Within optB88-vdW, a thin film exposing the (110) face of YPtCd (around 8 Å in thickness) is found to have a work function φ of 3.56 eV.
When VO2 (P21/c) is measured, the work function is 4.81 eV. Within DFT-PBE, the rutile vanadium dioxide (1 0 0) surface (d_slab = 4.5 Å) is found to have a work function φ of 5.25 eV.
Within DFT-PBE, Mg-site Ag in C15b CaMgNi4 (sublattice concentration 1/4) is found to have a density of states within about 0.4 eV of the Fermi energy of 0.946 states/eV per atom.
A 2D form of orthorhombic PbSn3O4 [Pmm2] (number of layers: 2) was studied in PBE+D3(BJ), where its mean nearest-neighbour (NN) spacing equals 2.227 Å, its thickness t measured between outermost atomic centres equals 7.335 Å and its mean interlayer distance equals 4.908 Å.
Measurements on Bi2Se3 (R-3m) find a volume of 28.38 Å³/atom (diffraction). rhombohedral Bi2Se3 [R-3m] was studied in PBE+D4, where its atomic volume equals 28.1 Å³ per atom.
Within SevenNet-l3i5 (machine-learned potential), the (100) surface of Mn2FeSn [Ama2] (4.2 Å film) is found to have a surface energy σ of 1.01 J m-2.
Within DFT-PBEsol, a neutral Si-on-Cr antisite defect in a sheet of CrSiTe3 (chromium silicon telluride) (30-atom cell, μi = μi(pure element)) is found to have a ΔEf of 0.60 eV.
Within DFT (LDA), monoclinic TiPtSe2Te2 [Cm] (remark: doubtful: it includes the strain energy of another functional's geometry) is found to have a ΔHf of -0.66 eV per atom.
hexagonal Ni2AsBi [P-6m2] was studied in PET-OMat-S (machine-learned potential), where its modulus of rigidity (Hill average) equals 28.08 GPa, its Hill Young's modulus EH equals 77.43 GPa, its c11 equals 145.7 GPa, its c12 equals 82.26 GPa, its c13 equals 92.39 GPa and its c33 equals 134.4 GPa.
Within DFT-PBE, Li-site Pt in rhombohedral K2LiAlH6 [R-3m] (sublattice concentration 1/4) is found to have an a-axis lattice constant of 5.684 Å, a c lattice constant of 27.67 Å, a doped-site bond distance d_avg, averaged over the 6 nearest neighbours of 1.782 Å and a ΔV_atom/V_atom of 3.728 %.
Within PET-OMat-S (machine-learned potential), the collapsed tetragonal Ca122 (1 0 1) surface (d_slab = 7.3 Å) is found to have a surface energy σ of 1.04 J m-2.
trigonal ordered Sn0.25Si0.25Ge0.5 [P3m1] was studied in DFT-PBEsol, where its a-axis lattice constant equals 4.115 Å and its c lattice constant equals 13.59 Å.
the trigonal Pb6S5Se (10-10) surface [P-3m1] (d_slab = 7.4 Å) was studied in HSE06@PBE, where its calculated minimum direct energy gap equals 1.616 eV.
As measured, bulk NaNbO3 (Pbcm) has a band gap of 3.48 eV. Within DFT-PBE, the ilmenite-type sodium niobium oxide (10-11) surface [R-3] (d_slab = 17.7 Å) is found to have a calculated bandgap of 3.81 eV.
A neutral vacancy on the Ge sublattice (10-fold site) in orthorhombic molybdenum digermanide (24 atoms/cell) was studied in DFT-PBE, where its average outward displacement of the defect's nearest neighbors equals -0.001 Å and its maximum host-atom displacement Δr_max equals 0.095 Å.
Within PBE+D3(BJ), a sheet of TaSTe [R3m] (3 layers) is found to have a density of states within about 0.2 eV of the Fermi energy of 0.984 states/eV per atom.
A neutral Ga-on-S antisite defect in a sheet of GaS (gallium(II) sulfide) (36 atoms/cell) was studied in DFT-HSE06 (remark: doubtful), where its total spin magnetic moment of the cell equals 1 μB.
Within DFT-PBEsol, trigonal Au3AgIn [P3m1] (remark: doubtful: the k-mesh, or the interpolation on it, may be too coarse) is found to have a density of states within about 0.2 eV of the Fermi energy of 0.333 states/eV per atom.
Within r2SCAN+rVV10, a 2D form of monoclinic NbWS4 [Cm] (1 monolayer) is found to have a density of states within about 0.2 eV of the Fermi energy of 0.434 states/eV per atom.
Within DFT-PBE, the tetragonal HfNbC2 (1 1 0) surface [P4/mmm] (d_slab = 6.9 Å) is found to have a surface energy σ of 1.48 J m-2.
K3AuSi3Ge [Pmn21] was studied in PET-MAD-S 1.6 (machine-learned potential), where its transverse elastic wave velocity in the polycrystal equals 1.767 km s⁻¹ and its θD from elastic constants equals 190.7 K.
the monoclinic FeCo3 (0 0 1) surface [C2/c] (d_slab = 6.1 Å) was studied in AM05, where its magnetic moment per atom equals 1.87 μ_B/atom.
A neutral Se-on-Te antisite defect in trigonal HfSeTe [P3m1] (27 atoms/cell) was studied in PBE+D3(BJ), where its density of states within about 0.4 eV of the Fermi energy equals 0.202 states/eV per atom.
orthorhombic MnFePdNi3Pt2 [Amm2] was studied in MACE-MPA-0 (machine-learned potential), where its atomic volume equals 13.3 Å³ per atom.